C2N5Nb6W (space group P3m1, No. 156), (0001) plane strained biaxially by +1.5% by DFT (PBEsol) -> (0001) out-of-plane strain -0.559 %
C8PbSi7 (space group P3m1, No. 156), under uniaxial strain of +1.5% in the [0001] direction by HSEsol -> calculated bandgap 0.69 eV
Ni-Cu-Al compound Ni3Cu2Al5 (space group P4/mmm, No. 123), under uniaxial strain of +1.5% in the [110] direction by PET-OMat-S (machine-learned potential) -> V/N 12.5 Å^3/atom
LaO8Si2Ta (space group I-4m2, No. 119) by SevenNet-0+D3(BJ) (machine-learned potential) -> formation energy -2.93 eV atom⁻¹
zirconium palladium selenide ZrPdSe4 (space group P2/m, No. 10), constrained to the ZrPdTe4 lattice by revTPSS (remark: doubtful) -> density of states within about 0.2 eV of the Fermi energy 0.225 states/eV per atom
HfN3P (space group Amm2, No. 38) by vdW-DF-cx -> electron effective mass m* 0.50 m_e
molybdenum nickel silicide Mo3Ni2Si10 (space group I4/mmm, No. 139) by DFT (PBE) -> formation energy -0.20 eV atom⁻¹
indium iron gallium oxide InFe2GaO6 (space group P-3m1, No. 164), (10-10) plane strained biaxially by -0.75% by DFT (PBE) -> V/N 11.0 Å^3/atom
rubidium tantalum niobium oxide Rb2TaNbO6 (space group Pmm2, No. 25), pressurized to 20 GPa by DFT (PBE) -> calculated smallest valence-to-conduction band gap at the same k-point 1.959 eV
Ta3Cr3C4 (space group P3m1) by DFT-LDA -> magnetic moment 0.15 μB per atom
hafnium titanium nitride HfTi5N6 (space group P2/m, No. 10), (001) plane strained biaxially by -2.4% by DFT (PBEsol) -> density of states within about 0.4 eV of the Fermi energy 0.376 states/eV per atom, strain-induced change in total energy 20.04 meV per atom, average in-plane stress (tensile positive) -14.04 GPa
fcc cobalt metal by LDA (VWN) -> density of states within about 0.2 eV of the Fermi energy 1.163 states/eV per atom, Fermi-surface average of v_F 3.682 10⁵ m/s, degree of spin polarisation around E_F -71.29 %, maximum spin magnetic moment on a single atom 1.638 Bohr magnetons; vs experiment: Co (cubic close-packed (fcc), nanocrystalline, Fm-3m): ordered moment = 1.8 μB (film, 21.6 nm, for Co, 300 K, SQUID magnetometry)